First-principles data

Within PBEsol, tetragonal Au1 Li1 (space group No. 141) is found to have a mean atomic volume of 15.8 Å³ per atom.
Within SevenNet-l3i5 (machine-learned potential), rhombohedral Co3 Fe1 Si4 (space group No. 146) is found to have a bulk modulus B_0 of 205 GPa.
Within HSE06@PBE, orthorhombic O5 Ta2 (space group No. 59) (biaxially strained by -0.5% in the (001) plane) is found to have a calculated lowest direct band-gap energy E_dir of 4.725 eV. Experimentally, unstrained O5 Ta2 (Amm2) has a band gap of 4.0 eV (powder, diffuse reflectance).
hexagonal Cl1 Mg2 P1 (space group No. 187) was studied in PBEsol, where its bulk modulus B_0 equals 51 GPa.
orthorhombic In2 O3 (space group No. 62) was studied in PBE, where its formation enthalpy equals -1.34 eV/atom. Experimentally, In2 O3 (Ia-3) has a formation enthalpy of -1.93 eV/atom (298 K).
Within PET-OMat-S (machine-learned potential), HfZrTi2O8 (space group P2) is found to have a mean atomic volume of 13.0 Å³ per atom.
Within LDA, InScZnO4 (space group R3m) (on the lattice of InGaZnO4) is found to have an effective mass of electrons of 0.28 m₀.
Within LDA, TiGe (space group P4/nmm) is found to have a density of states at the Fermi level of 0.629 states/eV per atom and an average v_F of 4.413 10⁵ m/s.
Within PBEsol, rutile MgF2 (space group P42/mnm) (-1.2% biaxial strain in the (001) plane) is found to have a strain energy per atom of 2.336 meV/atom and a mean biaxial stress (tension positive) of -2.346 GPa.
Within PBEsol, rhombohedral Ba2 Bi1 S6 Ta1 (space group No. 148) is found to have a calculated bandgap energy of 0.83 eV.
Within r2SCAN, stishovite (SiO2) (space group P42/mnm) is found to have a static dielectric constant of 10.6. Experimentally, SiO2 (amorphous, vitreous silica) has a static permittivity of 3.75.
rhombohedral As1 Fe1 N1 Sb1 (space group No. 160) was studied in LAK (remark: doubtful: it includes the strain energy of another functional's geometry), where its formation enthalpy equals 0.73 eV/atom.
SnGe3 (space group P-6m2) was studied in PBEsol, where its mean atomic volume equals 25.7 Å³ per atom.
Within PBE0@PBE, monoclinic ordered Si₁.₅Ge₁.₅N₄ (space group No. 6) (biaxially strained by +2.4% in the (001) plane) is found to have a calculated bandgap energy of 4.89 eV.
Within PBEsol, hcp Ni (space group P63/mmc) (+0.8% uniaxial strain along [1-100]) is found to have a lattice parameter a of 2.460 Å, a unit-cell parameter c of 4.006 Å, a density of 9.336 g/cm3, an average distance from each atom to its closest neighbor of 2.440 Å, a shortest Ni–neighbor distance in the first coordination shell of 2.440 Å and a longest Ni–neighbour distance in the first coordination sphere of 2.460 Å. Measurements on unstrained Ni (Fm-3m) find a density of 8.9 g/cm³ (fibre). Measurements on unstrained Ni (α, hcp, P63/mmc) find a = 2.49 Å.
cubic Ge1 Te1 (space group No. 216) was studied in rev-vdW-DF2, where its energy relative to the rock-salt phase equals 310.2 meV/atom.
Within r2SCAN, monoclinic ordered YSc₀.₅In₁.₅N₃ (space group No. 5) (uniaxial [001] strain of +2.4%) is found to have a strain energy per atom of 6.009 meV/atom and a σ (uniaxial, tension positive) of 6.210 GPa.
Mo4SeTe7 (space group Pm) (-1.6% biaxial strain in the (001) plane) was studied in rev-vdW-DF2, where its strain energy per atom equals 6.560 meV/atom and its mean biaxial stress (tension positive) equals -2.644 GPa.
monoclinic S4 Ti1 Tl2 Zn1 (space group No. 12) (+1.5% shear deformation between [100] and [010]) was studied in PBE (remark: doubtful), where its effective mass of electrons equals 0.59 m₀.
monoclinic Bi2 O8 Sb1 Ta1 (space group No. 8) was studied in PBEsol, where its effective mass of electrons equals 1.01 m₀.
Within PBEsol, trigonal S2 Se3 Te1 Zn6 (space group No. 156) (remark: doubtful: the gap is so narrow that the bands may be inverted) is found to have an effective mass of electrons of 0.11 m₀.
hexagonal C1 Li6 Se1 (space group No. 187) (at 6 gigapascals) was studied in PBEsol, where its lattice parameter a equals 3.891 Å, its density equals 2.402 g/cm3, its average distance from each atom to its closest neighbor equals 2.104 Å, its shortest Li–neighbor distance in the first coordination shell equals 2.017 Å, its longest Li–neighbour distance in the first coordination sphere equals 2.463 Å and its volume strain ε_V equals -11.79 %.
Within PBE, rhombohedral Co3 Pd1 (space group No. 166) (biaxially strained by -0.75% in the (0001) plane) is found to have a mean atomic volume of 12.0 Å³ per atom.
Within HSE06, Na2CaH2Cl2 (space group P4/mmm) is found to have a calculated lowest direct band-gap energy E_dir of 3.846 eV.
monoclinic Hg2 Te3 Zn1 (space group No. 5) was studied in PBE+D3(BJ), where its calculated lowest direct band-gap energy E_dir equals 0.774 eV.
Within PBE, HInO2 (space group Pmn21) (-2.4% biaxial strain in the (001) plane) is found to have a static dielectric constant of 11.7.
Within PBE, wurtzite InAs (space group P63mc) (remark: without LO-TO splitting) is found to have a highest phonon wavenumber at q = 0 (without LO–TO splitting) of 201 cm^-1. In the lab, InAs (P63mc) shows a highest zone-centre phonon of 217.2 cm⁻¹ (nanostructure, 78 K, Raman scattering).
HfZrN2 (space group P4/mmm) was studied in MS2, where its DOS within ~0.2 eV of E_F equals 0.298 states/eV per atom and its average v_F equals 10.51 10⁵ m/s.
Within PBE, monoclinic As2 Co1 Mn1 Sb2 (space group No. 6) (+5.4% shear deformation between [010] and [001]) is found to have a net spin moment of 0.34 μB per atom.
Within PBE, cubic Cu1 Ni2 Sn1 (space group No. 216) is found to have a lowest optical-branch frequency at the BZ center (negative for an imaginary mode) of 147.7 cm^-1.
Within PBE, tetragonal Ag1 Li3 (space group No. 139) is found to have a bulk modulus B_0 of 26 GPa.
tetragonal In2 La1 Sn1 (space group No. 123) (biaxially strained by +0.5% in the (110) plane) was studied in TPSS (remark: doubtful: the k-mesh, or the interpolation on it, may be too coarse), where its DOS within ~0.2 eV of E_F equals 0.629 states/eV per atom and its average v_F equals 4.899 10⁵ m/s.